Calculated properties

DFT-PBEsol run on WMoCr (100) in P4/nmm, No. 129, film thickness 4.6 Å finished: electron work function = 4.12 eV
DFT-HSE06 run on LiBaBi (11-20) in P63/mmc, No. 194, film thickness 9.9 Å finished: theoretical band gap = 0.92 eV
DFT-r2SCAN run on 2H-ScCuO2 in P63/mmc, Y substituting for Sc, 1 in 8 finished: substitution energy E_sub = 0.36 eV
DFT-PBEsol run on BSe, Si atom occupying a B lattice site in a sheet, 1 out of 32 finished: electron work function = 2.94 eV
TPSS run on Hf3ZrS2Se6 in Pm, sheet, 2 layers finished: E_vac − E_VBM = 5.75 eV
r2SCAN+rVV10+SOC run on WC-type MoN, La atom occupying a Mo lattice site, doped with 5.56% lanthanum finished: D(E) averaged from about 0.4 eV below to about 0.4 eV above E_F = 0.484 states/eV per atom
DFT-HSE06 run on CsH2AsO4 in Fdd2, No. 43, Cl atom occupying an O lattice site (site 1 of 2), 1 out of 16 finished: theoretical largest energy gap near the Fermi level = 2.302 eV, theoretical E_LUMO − E_HOMO = 1.910 eV, M_tot per cell = 1 Bohr magnetons, max. atomic spin moment m_s = 0.171 Bohr magnetons
DFT-r2SCAN run on V5MnFe4 in P4/mmm, (110) surface, 6.0 Å film (remark: doubtful) finished: net magnetization = 0.18 Bohr magnetons per atom
DFT-PBEsol run on CdHg2SeTe2 in Cmc21, (010) surface, 3.9 Å film finished: E_vac − E_VBM = 5.19 eV
N12-SX run on Po (10-10) in R-3m, No. 166, film thickness 9.6 Å finished: theoretical band gap = 0.00 eV; vs experimental value: bulk Po (β, simple rhombohedral, R-3m): band gap = 0 eV (metallic, no gap)
HISS run on BaAu2GaAl in P4/nmm, No. 129 finished: D(E) averaged from about 0.2 eV below to about 0.2 eV above E_F = 0.477 states/eV per atom
DFT-r2SCAN run on RuNiGe4 in I4/mcm, No. 140 finished: lattice parameter a = 5.861 angstrom, c lattice constant = 10.49 angstrom
MACE-MPA-0 (machine-learned potential) run on Sr2LuNbO6 in P21/c, No. 14 finished: atomic volume = 14.1 Å^3/atom
DFT-HSE06 run on MnSn2O2Cl2, S atom occupying a Cl lattice site in a sheet, 1 out of 10 (remark: not the ground state) finished: theoretical E_LUMO − E_HOMO = 0.645 eV, M_tot per cell = 24 Bohr magnetons, max. atomic spin moment m_s = 4.559 Bohr magnetons
DFT-HSE06 run on ScGe2TaO8 in I-4m2, No. 119, N atom occupying an O lattice site (site 1 of 2), 1 out of 32 finished: lattice parameter a = 6.582 angstrom, c lattice constant = 6.203 angstrom, average distance from the dopant site to its nearest neighbor = 1.798 angstrom, lattice volume change on a per-atom basis = 0.526 %
DFT-HSE06 run on NaAg2TlSe2 (11-20) in P-3m1, No. 164, film thickness 4.5 Å finished: E_vac − E_VBM = 4.67 eV
r2SCAN+D3(BJ) run on LaFAt2 in R3m, No. 160 finished: lattice parameter a = 4.319 angstrom, c lattice constant = 24.53 angstrom
DFT (LDA) run on Hg3Zn3SeTe5 in Pm, No. 6, Au atom occupying a Hg lattice site (site 3 of 3), 1 out of 6 (remark: doubtful: it includes the strain energy of another functional's geometry) finished: substitution energy E_sub = 0.62 eV
DFT (LDA) run on wurtzite ZnSe in P63mc, No. 186, Sn atom occupying a Se lattice site, 1 out of 18 (remark: doubtful) finished: theoretical largest energy gap near the Fermi level = 0.464 eV; vs experimental value: ZnSe (P63mc): band gap = 2.87 eV (at 15 K, by transmission spectroscopy, on a single crystal)
DFT-PBEsol run on Y8GaP3Se4 in R-3m, No. 166, Cl atom occupying a Se lattice site (site 2 of 2), 1 out of 8 finished: substitution energy E_sub = 0.64 eV
HISS+SOC run on Sr3GeO in Imma finished: theoretical largest energy gap near the Fermi level = 0.752 eV, theoretical E_LUMO − E_HOMO = 0.752 eV
DFT-r2SCAN run on CoPd2Se4 in C2/m, No. 12 finished: ρ = 7.712 g/cm³, average nearest-neighbor distance = 2.448 angstrom, lattice parameter a = 12.37 angstrom, b-axis length = 3.654 angstrom, c lattice constant = 6.369 angstrom, lattice angle β of the conventional cell = 118.5 °
r2SCAN+rVV10 run on Hf2Ir2CoNiAl2 in P-4m2, No. 115, Ru atom occupying an Ir lattice site (site 1 of 2), 1 out of 8 (remark: doubtful) finished: D(E) averaged from about 0.4 eV below to about 0.4 eV above E_F = 0.372 states/eV per atom, spin polarization near the Fermi level = 32.54 %, M_tot per cell = 4.047 Bohr magnetons, max. atomic spin moment m_s = 1.349 Bohr magnetons
DFT-r2SCAN run on Ta2MoZn2 in P4/mbm, No. 127 finished: lattice parameter a = 6.755 angstrom, c lattice constant = 3.447 angstrom, average distance between Zn and its 9 nearest neighbours = 2.624 angstrom